Computed values

r2SCAN+rVV10 predicts that CuHg2CdGaTe5 (C2221) has an enthalpy of formation of -0.3 eV atom⁻¹. r2SCAN+rVV10 predicts that Rb₈In₂₇Sb₁₉ (R3m) has a total magnetic moment per atom of 0.0 μB/atom. HSE gives ZnAlAsSe (P3m1) (temperature: 300, grain: 20) a c-axis κ_l at T = 300 K obtained by solving the BTE at the HSE06 level of 16.93 W m-1 K-1. r²SCAN gives Co₄Be₂GeSi (P4/mmm) a modulus of elasticity in shear of 119 GPa and a Young's modulus of 303 GPa. r2SCAN+rVV10 predicts that the (211) face of Pb₄Bi₃ (I-43d) has a surface energy σ of 0.5 J m-2. r²SCAN predicts that FeGa₂Al (P-42₁m) has a mass per unit volume of 5.98 g/cm^3, an energy above the lowest-energy combination of other phases of -3 meV atom⁻¹ and a cohesive energy of the solid of 3.63 eV atom⁻¹. r²SCAN predicts that Zr₅Sn₃B (P6₃/mcm) has a bulk modulus B_0 of 116 GPa. r²SCAN predicts that WFe2B3 (Cmcm) has a mass per unit volume of 10.02 g/cm^3, a cohesive energy of the solid of 6.25 eV atom⁻¹ and a total DOS at the Fermi energy of 0.326 per eV per atom. r2SCAN+U predicts that nickel(II) perchlorate (Ni(ClO₄)₂) (Pa-3) has a mass per unit volume of 3.39 g/cm^3 and an energy above the lowest-energy combination of other phases of 50 meV atom⁻¹. r2SCAN, with independent particles predicts that Ta2BN (Cmcm) has a thin-film extinction coefficient (k) at λ = 193 nm of 1.92, a thin-film refractive index (n) at λ = 193 nm of 2.31 and a thickness for OD 3 at 193 nm of 54 nm. r2SCAN+U+rVV10 predicts that Cu(BF₄)F (P-1) has an enthalpy of formation of -2.6 eV atom⁻¹. r2SCAN+rVV10 predicts that Cs₂(NO₃)Br (Pnma) has a bulk modulus B_0 of 18 GPa. r²SCAN gives the (112) face of MgAuZn (P4/nmm) a surface energy σ of 0.9 J m-2. Boltzmann equation in PET-OMat, on a structure that the potential relaxed and DFT didn't gives Cu₂InMoO₄ (R-3m) (temperature: 300) an isotropic average of the lattice thermal conductivity κ_l at 300 K from MLP-based BTE calculations of 20.54 W m-1 K-1, a highest principal lattice thermal conductivity at 300 K from the Peierls–Boltzmann equation with a machine-learned force field of 26.08 W m-1 K-1, a lowest principal lattice thermal conductivity (LTC) at 300 K from a phonon BTE calculation with a machine learning potential (MLP) of 17.77 W m-1 K-1, a lattice thermal conductivity anisotropy ratio κ_max/κ_min at 300 K (BTE, machine-learned potential) of 1.47, an isotopically pure mean κ_L at 300 K (MLIP, BTE) of 21.35 W m-1 K-1 and a phonon ⟨Γ/ω⟩ at 300 K (MLIP, BTE) of 0.99 %. Experimentally, LaSn3 (Pm-3m) has a Young's modulus of 64 GPa (nanoindentation). DFT-LDA predicts that LaSn3 (R-3m) has a modulus of elasticity in shear of 24 GPa and a Young's modulus of 64 GPa. r²SCAN gives Ta₂NiAl₃ (R-3m) a bulk modulus B_0 of 184 GPa. r2SCAN+U predicts that the (101) surface of K3CuO3 (P42/mnm) has an ionization energy of 2.2 eV. HSE06 with spin-orbit coupling gives InTeSe (P2₁/c) a minimum direct gap minus fundamental gap from HSE06 with spin-orbit coupling of 0.12 eV and a HSE06 band gap reduction due to spin-orbit coupling of 0.02 eV. GGA-PBEsol gives RbK₃O (Cmcm) an enthalpy of formation of -0.6 eV atom⁻¹. HSE gives niter (nitrate of potash) a computed band-gap energy of 5.0 eV. r2SCAN+rVV10 predicts that NaW₃Te₃ (C2/m) has an enthalpy of formation of -0.3 eV atom⁻¹. Boltzmann equation in PET-MAD, on a structure that the potential relaxed and DFT didn't gives CsKCuAuO₂ (P4/mmm) (temperature: 300) a phonon ⟨Γ/ω⟩ at 300 K (MLIP, BTE) of 18.30 %. Boltzmann transport at a constant relaxation time (r2SCAN's bands fitted to HSE06's, with spin-orbit coupling) gives dimorphite (tetraarsenic trisulfide) (temperature: 600, bands: hse06, doping: 21) a Seebeck coefficient at 600 K and an electron concentration of 10²¹ cm⁻³ in the constant relaxation time approximation of -88 μV K⁻¹, an electron conductivity effective mass at n = 10²¹ cm⁻³ and 600 K of 2.85 m_e, an electron complexity factor at 600 K and n = 10²¹ cm⁻³ of 0.4, a maximum n-type power factor at 600 K (τ = 10 fs) of 10.6 μW/(cm K²), a maximum n-type power factor along the best axis at 600 K (τ = 10 fs) of 13.0 μW/(cm K²) and a ratio of the maximum n-type power factor along the best axis to the worst-axis power factor at the same carrier concentration and 600 K of 1.9. r2SCAN+rVV10 predicts that TeSe5 (P1) has a modulus of elasticity in shear of 10 GPa and a Young's modulus of 25 GPa.